When MgYCo4 (F-43m) is calculated with HSE06, the net spin moment is 0.99 μB per atom.

We ran MACE-MPA-0 (machine-learned potential) on ordered In₀.₇₅Ga₀.₂₅P₀.₇₅As₀.₂₅ (Cm) and found that its E_f is -0.26 eV atom⁻¹.

When SrZnAsH (P3m1) is calculated with PBEsol, the elastic Debye temperature θD is 346.4 K.

When HfZrO4 (C2/m) (on the lattice of HfTiO4) is calculated with HISS, the theoretical minimum direct energy gap is 7.085 eV.

We ran GFN1-xTB (tight binding) on dhcp Pd (-1.6% uniaxial strain along [11-20]) and found that its elastic strain energy is -0.793 meV/atom and its σ_uniaxial (tensile > 0) is -0.426 GPa.

We ran r²SCAN on rutile HfO2 (P42/mnm) (+2% biaxial strain in the (001) plane) and found that its elastic strain energy is 11.58 meV/atom and its direction-averaged in-plane stress σip (positive for tension) is 7.566 GPa.

We ran LDA on A15 Cr₃Si and found that its near-Fermi-level density of states (DOS, window half-width ≈ 0.2 eV) is 0.677 states/eV per atom.

When Mn₂CoIn (F4̄3m) (-1.5% biaxial strain in the (111) plane) is calculated with optPBE-vdW (remark: not the ground state), the net spin moment is 1.95 μB per atom. In the lab, unstrained Mn2CoIn (F-43m) shows a saturation moment per atom of 0.475 μB (polycrystal, 5 K, SQUID).